Calculated properties

At the r2SCAN level, RbPF6 [R-3, rhombohedral] shows a high-frequency dielectric constant ε_∞ (r2SCAN) of 1.93.
According to r2SCAN, BiCs3Cl6 [P2_1/c, monoclinic] has a high-frequency dielectric constant ε_∞ (r2SCAN) of 2.76.
According to r2SCAN, CuMgRbC4 [I-4m2, tetragonal] has a high-frequency dielectric constant ε_∞ (r2SCAN) of 2.74.
According to r2SCAN, Ba2Se2O7 [P2_1/m, monoclinic] has a high-frequency dielectric constant ε_∞ (r2SCAN) of 3.03.
In experiments on AlPO4 (P3221), the electronic permittivity is 2.35 (along c, optical value quoted from Weber's handbook). According to r2SCAN, low-cristobalite AlPO4 has a high-frequency dielectric constant ε_∞ (r2SCAN) of 2.11.
At the r2SCAN level, YInO3 [Pnma] shows a high-frequency dielectric constant ε_∞ (r2SCAN) of 4.22.
According to r2SCAN, ScSrLiF6 [P-31c, trigonal] has a high-frequency dielectric constant ε_∞ (r2SCAN) of 2.12.
At the r2SCAN level, HgTl2S2 [C2/m, monoclinic] shows a high-frequency dielectric constant ε_∞ (r2SCAN) of 9.64.